DFT results

## W2S3Se (Pmm2)
r²SCAN+D3(BJ) results
calculated lowest direct bandgap: 1.424 eV

## 6H-silicon carbide, starting from P63mc structure 2
PBEsol results
calculated lowest direct bandgap: 3.038 eV
lab value: SiC (3C, F-43m): smallest direct gap = 6.0 eV (298 K)

## MoWSe₂Te₂ (P3m1, #156), under an applied pressure of 1.5 GPa
HSE06 results
calculated lowest direct bandgap: 1.697 eV

## stannous oxide (Cmc2₁, #36)
HSE06@PBE results
calculated lowest direct bandgap: 2.384 eV
lab value: SnO (P4/nmm): smallest direct gap = 2.5 eV

## scandium aluminate (R3c, #161), -1.5% (0001) biaxial strain
HSEsol results
calculated lowest direct bandgap: 6.873 eV

## cubic tungsten(VI) oxide
GW (G₀W₀@PBE) results
calculated lowest direct bandgap: 2.024 eV
lab value: WO3 (P21/c): smallest direct gap = 3.5 eV (direct optical gap, photoelectrochemical)

## MoWSe₄ (P6̄m2, #187), -3.6% (0001) biaxial strain
HSE06@PBE results
remark: doubtful: the step to a band edge, which was taken from another method's bands, may not hold here
calculated lowest direct bandgap: 2.093 eV
lab value: unstrained MoWSe4 (alloy, P63/mmc): smallest direct gap = 1.56 eV (optical absorption at room temperature)

## Zn₂MgO₃ (Cmc2₁, #36)
HSE06@PBE results
calculated lowest direct bandgap: 3.088 eV
lab value: Zn2MgO3 (alloy, P63mc): band gap = 3.99 eV (film, optical transmission)

## NbNaN₂ (R3̄m, #166)
RPBE results
calculated lowest direct bandgap: 1.353 eV

## SnGeS₂ (Pmc2₁, #26)
GW (G₀W₀@PBE) results
calculated lowest direct bandgap: 1.590 eV

## Sn₂S₃O₁₂ (R3̄, #148), -3% (0001) biaxial strain
LDA results
calculated lowest direct bandgap: 2.878 eV

## PX-phase PTO
PBE0 results
calculated lowest direct bandgap: 4.091 eV

## Co₄GeSi₃ (R3, #146), under an applied pressure of 2.5 GPa
B3LYP results
remark: doubtful: the step to a band edge, which was taken from another method's bands, may not hold here
calculated lowest direct bandgap: 0.594 eV

## Ti₂ZrHf₂O₁₀ (R3m, #160)
PBEsol results
calculated lowest direct bandgap: 1.804 eV

## LaLuO3 (R-3c), at 8 GPa
HSE06@PBE results
calculated lowest direct bandgap: 6.384 eV
lab value: LaLuO3 (Pnma): optical gap = 5.6 eV (at an unstated temperature, on a single crystal)

## magnesium carbonate (R3̄c, #167), lattice parameters set to MgSiO₃ values
PBEsol results
calculated lowest direct bandgap: 5.429 eV

## SnK₂GeCl₆ (Pm, #6)
HSE06@PBE results
calculated lowest direct bandgap: 3.947 eV

## sulfur diiodide (P4₂/mnm, #136)
PBE0 results
calculated lowest direct bandgap: 2.565 eV

## Cs₂FI (R3̄m, #166), under an applied pressure of 4.5 GPa
PBE0@PBE results
calculated lowest direct bandgap: 5.508 eV

## SnSi3O8 (Cmmm)
PBE+D3(BJ) results
calculated lowest direct bandgap: 3.771 eV

## ScY2AlN4 (P-42m)
HSE03 results
calculated lowest direct bandgap: 1.740 eV

## beta-tridymite silicon dioxide (P6₃/mmc, #194), +1.2% uniaxial deformation along [112̄0]
r2SCAN results
calculated lowest direct bandgap: 6.026 eV
lab value: unstrained SiO2 (P42/mnm): optical gap = 8.75 eV (single crystal, 290 K, optical absorption threshold)

## A-type lanthana
GW (G₀W₀@PBE) results
calculated lowest direct bandgap: 5.851 eV
lab value: La2O3 (C-form, Ia-3): optical gap = 5.6 eV (film, onset of strong absorption, UV absorption edge)

## AlInN₂ (P3m1, #156)
LDA results
calculated lowest direct bandgap: 0.880 eV
lab value: Al0.5In0.5N (alloy, wurtzite, P63mc): optical gap = 2.56 eV (film, sputtered on sapphire, degenerate n-type 10^20-10^21 cm-3, Burstein-Moss shifted)